Computed values

NaBC in P63/mmc, #194
functional: r2SCAN+rVV10
lowest optical vibration at Γ: 165 cm⁻¹
highest vibration at Γ, with the longitudinal shift: 1166 cm⁻¹

SiI2 in P-1, #2
functional: rev-vdW-DF2
net moment: 0.00 μB/atom

Sr4MgRe2O12 in R-3m
functional: r²SCAN
energy of formation: -2.66 eV/atom

Cu2S in P21/c, #14
functional: r2SCAN+rVV10
net moment: 0.00 μB/atom

Tb2MgCoO6 in P21/c
functional: r2SCAN+U
remark: 4f moments left out
largest atomic moment: 0.97 μB
magnetisation: 0.00 T
lead of parallel spins over the best other order: -1 meV per magnetic atom

Ge in P3m1, #156
functional: r²SCAN
volume: 22.8 Å³/atom
lab value: Ge (Fd-3m): volume 22.63 Å³/atom (diffraction)

ZnWO4 in P2/c, #13
functional: r2SCANh
energy of formation: -2.13 eV/atom
lab value: formation enthalpy -1230.9 kJ/mol (monoclinic, 298 K)

Ca in Pm-3n, #223
functional: r²SCAN
energy of formation: 0.04 eV/atom

MnFeO4 in P312, #149
functional: r²SCAN
energy of formation: -1.66 eV/atom

TlBiFeO3Br in P4/nmm
functional: HSE06
band gap by HSE06: 2.14 eV

LiMnNiSi in P4/nmm, #129
functional: r²SCAN
volume: 12.1 Å³/atom

LiIrGe in Pnma, #62
functional: r²SCAN
net moment: 0.00 μB/atom

SrCaCoH5 in Imm2, #44
functional: HSE06
computed band gap: 1.06 eV

Si2O3(SO4) in C2, #5
functional: r2SCAN0
energy of formation: -2.34 eV/atom

antifluorite K2O in Fm-3m
functional: an optimally tuned hybrid
computed band gap: 4.33 eV

Fe5(OH)4F6 in P-1, #2
functional: r2SCAN+U
density: 3.95 g/cm³

Ba2BiO3I in R3, #146
functional: r2SCANh
net moment: 0.00 μB/atom

EuMgPb in Pnma, #62
functional: r²SCAN
density: 7.29 g/cm³
energy above competing phases: -121 meV/atom
cohesive energy: 2.83 eV/atom
states at Fermi level: 0.29 per eV per atom

FeGa4N5 in C2
functional: r2SCAN+rVV10
largest atomic moment: 3.40 μB
magnetisation: 0.00 T
lead of parallel spins over the best other order: -441 meV per magnetic atom

MgFe2O4 in R3m, #160
functional: PBE
volume: 10.8 Å³/atom
lab value: MgFe2O4 (P4122): volume 9.98 Å³/atom (diffraction)

ScMgPt in Pnma, #62
functional: r²SCAN
density: 7.72 g/cm³
energy above competing phases: -38 meV/atom
cohesive energy: 4.76 eV/atom
states at Fermi level: 0.48 per eV per atom

TlW2O5N in Ima2, #46
functional: r²SCAN
energy of formation: -1.78 eV/atom

NdPtGe in Imm2, #44
functional: PBE
remark: 4f moments left out
net moment: 0.00 μB/atom

Hf3Ni2Os3B2 in Cmmm, #65
functional: r²SCAN
energy of formation: -0.65 eV/atom

Y2S3 in Pnma, #62
functional: r²SCAN
volume: 21.6 Å³/atom
lab value: Y2S3 (P21/m): volume 23.57 Å³/atom (293 K, diffraction)

ilmenite NaSbO3 in R-3, #148
functional: HSE06
computed band gap: 4.69 eV
lab value: band gap 3.6 eV (ilmenite)

CsSrPS4 in P21, #4
functional: PBE
density: 2.97 g/cm³
cohesive energy: 3.79 eV/atom

Sc2Pt in Fddd
functional: PBE
energy of formation: -0.88 eV/atom

NbI2Br in C2/m, #12
functional: r2SCAN+rVV10
computed least direct gap: 0.24 eV

double perovskite Ba2NiMoO6 in Fm-3m
functional: r2SCAN+U
computed least direct gap: 2.83 eV

Ir2OSe2 in Pbcn, #60
functional: r2SCAN+rVV10
density: 12.04 g/cm³
cohesive energy: 5.05 eV/atom

CaNiO2 in Fd-3m, #227, element: Ni
functional: PBEsol+U+V
mean U by linear response: 7.39 eV
mean V to the ligands by linear response: 0.76 eV
d share of the valence-band top by PBEsol+U+V: 10 %